Computed values

ordered Mg0.5Zn0.5O (space group Pmmn, #59), +0.75% equibiaxial strain in (100) by B1WC -> calculated band gap 3.9 eV [measured: Mg0.5Zn0.5O (alloy): band gap 4.5 eV (film, metastable solid solution)]
TiMo2 (space group Cmme, #67) by DFT-r2SCAN -> calculated band gap 0.0 eV
Rb2Cd2SSe2 (space group C2/m, #12) by r²SCAN+SOC -> calculated band gap 1.7 eV
ε-iron monosilicide, +3% equibiaxial strain in (001) by HSE12 (remark: doubtful: the k-points may have missed a band edge, or a crossing of bands) -> calculated band gap 1.9 eV [measured: unstrained FeSi (B20, P213): band gap 0.06 eV (approximate value)]
HfZrZn (space group P63/mmc, #194), in the HfZrAl lattice by DFT-HSE06 -> calculated band gap 0.0 eV
YSbO2F2 (space group P-4m2, #115) by DD-r²SCANH -> calculated band gap 2.5 eV
ordered In0.75Ga0.25Te0.5Se0.25S0.25 (space group Cm, #8), +2.25% shear deformation between [001] and [010] by rVV10 (remark: doubtful: the gap is so narrow that the bands may be crossed or inverted) -> calculated band gap 0.0 eV
WMoS4 (space group P-6m2), -3% uniaxial strain along [11-20], other dimensions held by revPBE0 -> calculated band gap 2.1 eV [measured: unstrained WMoS4 (alloy, P63/mmc): band gap 1.4 eV (photoluminescence at ambient conditions)]
SrPt3Si2 (space group P6/mmm, #191) by HISS -> calculated band gap 0.0 eV
Ba2BiTaO6 (space group C2/m), +1% biaxial strain in the (100) plane by optB88-vdW -> calculated band gap 2.6 eV [measured: Ba2BiTaO6 (R-3): band gap 3.2 eV (film, 40 nm, optical absorption)]
BeZn3Te4 (space group R3m) by HISS+SOC -> calculated band gap 2.7 eV
Ba3Lu4O9 (space group R3), +2.25% shear strain between [1-100] and [0001] by DFT-PBEsol -> calculated band gap 3.4 eV [measured: unstrained Ba3Lu4O9 (R3): band gap 5.64 eV (powder, diffuse reflectance)]
Al4BP5 (space group I-4m2, #119) by DFT-HSE06 -> calculated band gap 1.8 eV
Cd2Be2S3Se (space group Amm2) by CAM-B3LYP -> calculated band gap 5.3 eV
LuScAu2O6 (space group P2/m, #10), +1.5% equibiaxial strain in (100) by mBEEF -> calculated band gap 0.3 eV
ordered AgIn0.5Al0.5TeSe (space group P1, #1) by DFT-HSE06 -> calculated band gap 1.5 eV
ZrAuCu4 (space group F-43m), -1.6% biaxial strain in the (111) plane by DFT-HSE06 -> calculated band gap 0.0 eV
CoCuAu8 (space group Cmmm, #65) by DFT (LDA) (remark: not the ground state) -> calculated band gap 0.0 eV
V4InGeN2 (space group P-6m2, #187) by DFT-HSE06 -> calculated band gap 0.0 eV
MgHg3S3Se (space group R3m) by DFT-r2SCAN (remark: doubtful: so small a gap may close between the k-points) -> calculated band gap 0.0 eV
SC16 gallium arsenide, +1.5% equibiaxial strain in (111) by DFT-r2SCAN -> calculated band gap 0.0 eV [measured: unstrained GaAs (sphalerite, F-43m): band gap 1.42 eV (298 K)]
GaAl2NP2 (space group Imm2, #44), pressurized to 1.5 GPa by r²SCAN0 -> calculated band gap 2.3 eV
alpha-tin monosulfide, -1% uniaxial strain parallel to [001] by optB86b-vdW -> calculated band gap 1.0 eV [measured: unstrained SnS (herzenbergite, Pnma): band gap 1.1 eV (indirect)]
zirconium ditelluride (space group Fd-3m, #227), in the TiTe2 lattice by DFT-HSE06 -> calculated band gap 0.0 eV